DFT results

Formula	Symmetry	Case	Functional	Remark	Result	observed
Ni3Cd2Sn2	C2/m	(110) surface, 8.0 Å film	PBE	-	E_surf 0.92 J/m^2	-
TaS₂ (tantalum(IV) sulfide)	No. 166	isolated sheet, 4 layers	LDA	-	cleaving energy 0.35 J/m^2	-
C (carbon)	-	point defect N_C in a sheet, 1 in 32	RPBE	doubtful: it includes the strain energy of another functional's geometry	energy of substitution 1.11 eV	-
ordered In₀.₇₅Ga₀.₂₅Se₀.₅S₀.₅	No. 156	point defect As_S (site 2 of 2), 1 in 8	PBE0	-	computed largest Eg near the Fermi energy 0.833 eV; computed HOMO-LUMO energy gap ΔEHL 0.000 eV	-
NiSi2	Fm-3m	(111) surface, 15.7 Å film	r2SCAN	-	D(E) averaged from about 0.2 eV below to about 0.2 eV above EF 0.303 states/eV per atom	-
MgAl₂O₄ (magnesium aluminum oxide)	No. 160	point defect N_O (site 2 of 4), 1 in 16	PBE+D4	doubtful: it includes the strain energy of another functional's geometry	energy of substitution 5.84 eV	-
(110) ordered Ge₀.₅Si₀.₅O₂ surface	No. 20	15.2 Å film	HSE06@PBE	-	computed Eg^dir 6.036 eV	-
(110) zincblende gallium(III) phosphide surface	No. 216	7.8 Å film	PBE	-	E_surf 0.74 J/m^2	surface energy = 1.9 J/m² (zinc-blende, (110) face)
(100) ferroelectric orthorhombic hafnium dioxide surface	-	7.9 Å film	PBE	-	computed band gap Eg 4.17 eV	bulk HfO2 (monoclinic, P21/c): band gap = 5.31 eV (powder, 300 K, diffuse reflectance)
CdHgTe2	Pmc21	(110) surface, 4.0 Å film	HSE06	-	electron affinity χ 3.66 eV	-
(010) Bi₃SbSe₃Te₃ surface	No. 8	6.3 Å film	PET-OMAD-S (machine-learned potential)	-	E_surf 0.38 J/m^2	-
AuCu3-type lanthanum tristannide	-	-	AM05	doubtful	D(E) averaged from about 0.4 eV below to about 0.4 eV above EF 0.568 states/eV per atom	-